DFT results

Task: estimate the r2SCAN result for TiP-type HfAs.
Answer: a-axis resistivity at 300 K 32 μΩ-cm and resistivity parallel to c at 300 K 55 μΩ-cm

Q: What does r2SCAN give for Pb2CdUO6 (#14)?
A: The static dielectric constant κ is 40.

Task: estimate the r²SCAN+U result for Ba3Fe2RhO9 (P63mc) (at 600 K).
Answer: phonon thermal conductivity 1.7 W/mK, monoisotopic lattice thermal conductivity 1.7 W/mK, phonon thermal conductivity for a grain size of 100 nm 1.5 W/mK, thermal diffusivity α (lattice only) 0.59 mm²/s, volumetric heat capacity at constant volume 2.93 MJ/(m³ K) and heat-capacity-weighted mean anharmonic linewidth relative to frequency (%) 5.6

Q: What does r2SCAN give for MgZr(SO4)3 (R3c)?
A: The ordinary refractive index is 1.602 and the index of refraction for c-polarized light is 1.581.

Q: What does r²SCAN + spin-orbit coupling give for electrons in Sr3O(CO4) (I4/mcm)?
A: The Seebeck coefficient (1e+18 cm⁻³ doping, 600 K) is -785 uV/K, the Seebeck coefficient (1e+19 cm⁻³ doping, 600 K) is -587 uV/K, the Seebeck coefficient (1e+20 cm⁻³ doping, 600 K) is -388 uV/K and the Seebeck coefficient (1e+21 cm⁻³ doping, 600 K) is -186 uV/K.

Task: estimate the r²SCAN + spin-orbit coupling result for mobile electrons in YbZnSn (#186) (remark: The undoped crystal's own electrons and holes change the coefficient by 10 μV/K or more up to 10²¹ per cm³ at 300 K, up to 10²¹ at 600 K and up to 10²¹ at 900 K, and the second set's often at heavier doping and lower temperature too. Those values hang on the overlap, and on giving electrons and holes the same relaxation time. r2SCAN can close a real gap).
Answer: maximum PF/τ at 300 K 27 ×10¹⁰ W/(m K² s), maximum PF/τ at 600 K 57 ×10¹⁰ W/(m K² s) and maximum PF/τ at 900 K 75 ×10¹⁰ W/(m K² s)

Task: estimate the r2SCAN result for LaAgTa2O7 (I-4m2) (remark: without LO-TO splitting).
Answer: highest optical phonon frequency at Γ 906 cm^-1

Q: What does r²SCAN+rVV10 give for InGaSeS (#164) (absolute temperature 300 K)?
A: The heat-carrier mean free path (median) is 77 nm, the median heat-carrier speed is 1.9 km/s and the median phonon scattering time for heat-carrying modes is 36 ps.

Task: estimate the r²SCAN+rVV10 and r²SCAN result for Ag2CdSiSe3S (Cm) (remark: signs depend on the cell's orientation).
Answer: piezoelectric constant d31 -5.7 pC/N, piezoelectric constant d32 6.4 pC/N, piezoelectric constant d33 0.0 pC/N and piezoelectric constant d35 -1.3 pC/N

Task: estimate the r²SCAN + spin-orbit coupling result for rhombohedral BaBiO3 (remark: The undoped crystal's own electrons and holes change the coefficient by 10 μV/K or more up to 10¹⁸ per cm³ at 300 K, up to 10²⁰ at 600 K and up to 10²⁰ at 900 K, and the second set's often at heavier doping and lower temperature too. Those values, of which some even have their sign reversed, hang on the gap, and on giving electrons and holes the same relaxation time. r2SCAN usually makes a gap too narrow. HSE06 gives these bands a gap of 0.67 eV).
Answer: intrinsic Seebeck coefficient at 300 K with DOS scattering -489 uV/K, intrinsic Seebeck coefficient at 600 K with DOS scattering -258 uV/K and intrinsic Seebeck coefficient at 900 K with DOS scattering -181 uV/K

Task: estimate the r2SCAN result for SrCa2S3 (P-3m1).
Answer: specific heat cv at 298 K 0.527 J/g·K

Task: estimate the HSE06 + spin-orbit coupling result for Sr2GaGeN (#11).
Answer: ni(300 K) 1.3e+15 per cm³, ni(600 K) 4.9e+17 per cm³ and ni(900 K) 4.7e+18 per cm³

Task: estimate the r²SCAN and HSE06 result for La3NiInS7 (#173).
Answer: static dielectric constant κ 16

Q: What does r²SCAN + spin-orbit coupling give for mobile electrons in Cu3PO4 (#121) (remark: The undoped crystal's own electrons and holes change the coefficient by 10 μV/K or more up to 10²⁰ per cm³ at 300 K, up to 10²⁰ at 600 K and up to 10²⁰ at 900 K, and the second set's often at heavier doping and lower temperature too. Those values hang on the overlap, and on giving electrons and holes the same relaxation time. r2SCAN can close a real gap. HSE06 gives these bands a gap of 1.26 eV)?
A: The Seebeck coefficient (1e+18 cm⁻³ doping, 900 K) is -49 uV/K, the Seebeck coefficient (1e+19 cm⁻³ doping, 900 K) is -49 uV/K, the Seebeck coefficient (1e+20 cm⁻³ doping, 900 K) is -51 uV/K and the Seebeck coefficient (1e+21 cm⁻³ doping, 900 K) is -47 uV/K.

Q: What does HSE06 + spin-orbit coupling give for mobile electrons in BaMg2P2 (#164)?
A: The Seebeck coefficient (1e+18 cm⁻³ doping, 900 K) is -665 uV/K, the Seebeck coefficient (1e+19 cm⁻³ doping, 900 K) is -468 uV/K, the Seebeck coefficient (1e+20 cm⁻³ doping, 900 K) is -273 uV/K and the Seebeck coefficient (1e+21 cm⁻³ doping, 900 K) is -106 uV/K.

Task: estimate the r2SCAN result for Cd2SnGeP4 (#82) (absolute temperature 600 K).
Answer: third-order force as a percentage of the second-order force for classical thermal displacements 24, four-phonon share of heat-carrying phonon scattering in per cent 25 and coherence contribution to lattice thermal conductivity in percent 2

Task: estimate the r2SCAN result for MgZn2F6 (#162) (absolute temperature 300 K).
Answer: heat-carrier mean free path (median) 21 nm, median heat-carrier speed 2.8 km/s and median phonon scattering time for heat-carrying modes 5.9 ps

Task: estimate the r2SCAN result for Ti3B4 (Immm) (at 300 K) (remark: metallic, and in good metals electrons carry most of the heat; the lattice part leaves out scattering by electrons, so may be too high).
Answer: electronic thermal conductivity from the Wiedemann–Franz law at 300 K 56 W/mK, κph ∥ a 110 W/mK, κL,b 96 W/mK and lattice part of the thermal conductivity along c 76 W/mK

Task: estimate the HSE06 + spin-orbit coupling result for Bi3AsTe6 (R3m).
Answer: intrinsic Seebeck coefficient at 300 K with DOS scattering -157 uV/K, intrinsic Seebeck coefficient at 600 K with DOS scattering -86 uV/K and intrinsic Seebeck coefficient at 900 K with DOS scattering -70 uV/K

Task: estimate the r2SCAN result for MnRhAs (#189).
Answer: average volume per atom 15 A^3/atom
As measured, MnRhAs (P-62m) has a volume of 15.02 Å³/atom (diffraction).

Q: What does r2SCAN give for LaNbO4 (#36)?
A: The refractive index na (E ∥ a) is 2.296, the n (E ∥ b) is 2.213 and the index of refraction for c-polarized light is 2.202.
As measured, LaNbO4 (C2/c) has a refractive index of 2.087 (at 589 nm, least principal value). As measured, LaNbO4 (fergusonite, C2/c) has a refractive index of 2.187 (single crystal, greatest principal value).

Task: estimate the r2SCAN result for Na3SrB5O10 (#2).
Answer: ν of the strongest IR band 1237 cm^-1, intensity of the strongest IR band 2267 km/mol, sum of IR intensities 12628 km/mol and highest LO frequency of the IR-active modes 1521 cm^-1

Task: estimate the r2SCAN result for Ag 3d core electrons in AgHg2AlSe4 (#121) (reference: silver, in space group 225).
Answer: core-level-to-VBM binding energy difference 367.20 eV, XPS binding energy shift -1.10 eV, initial-state contribution to the binding energy shift -1.96 eV and final-state relaxation component of ΔBE 0.86 eV

Task: estimate the r2SCAN result for calcite-type ScBO3.
Answer: highest LO frequency of the IR-active modes 1383 cm^-1

Q: What does r2SCAN give for HfZrRh2Sb2 (#160) (remark: signs depend on the cell's orientation)?
A: The electro-optical coefficient r33 is -0.26 pm/V, the electro-optical coefficient r22 is 0.20 pm/V, the electro-optical coefficient r13 is 0.15 pm/V and the electro-optical coefficient r51 is 0.14 pm/V.

Q: What does r2SCAN give for ScTe (#194)?
A: The average linear CTE at 1000 K is 15.3 ppm/K.

Q: What does r²SCAN + spin-orbit coupling give for mobile electrons in MgCdSi2As4 (#82)?
A: The Seebeck coefficient (1e+18 cm⁻³ doping, 300 K) is -372 uV/K, the Seebeck coefficient (1e+19 cm⁻³ doping, 300 K) is -188 uV/K, the Seebeck coefficient (1e+20 cm⁻³ doping, 300 K) is -86 uV/K and the Seebeck coefficient (1e+21 cm⁻³ doping, 300 K) is -40 uV/K.

Task: estimate the r²SCAN + spin-orbit coupling result for mobile electrons in Ba5SrTe6 (#12).
Answer: Seebeck coefficient (1e+18 cm⁻³ doping, 300 K) -488 uV/K, Seebeck coefficient (1e+19 cm⁻³ doping, 300 K) -293 uV/K, Seebeck coefficient (1e+20 cm⁻³ doping, 300 K) -119 uV/K and Seebeck coefficient (1e+21 cm⁻³ doping, 300 K) -26 uV/K

Task: estimate the r2SCAN result for arsenopyrite-type RhP2 (#14).
Answer: fixed-lattice dE_VBM/dT at 300 K 0.14 meV/K, zero-point renormalization of the valence band maximum at fixed lattice parameters 38 meV and VB edge energy shift ΔEv at 300 K excluding lattice expansion 63 meV

Task: estimate the r2SCAN result for La2Cu2O2SeS (#99).
Answer: highest LO frequency of the IR-active modes 551 cm^-1

Q: What does r²SCAN+rVV10 give for CdIn4As4S (#160) (absolute temperature 300 K)?
A: The κph ∥ a is 15 W/mK, the κL,b is 15 W/mK and the lattice part of the thermal conductivity along c is 12 W/mK.

Task: estimate the r2SCAN result for HfFeIrGa (#216).
Answer: centroid of the Hf-projected phonon DOS 149 cm^-1, centroid of the Fe-projected phonon DOS 206 cm^-1, centroid of the Ir-projected phonon DOS 136 cm^-1 and centroid of the Ga-projected phonon DOS 173 cm^-1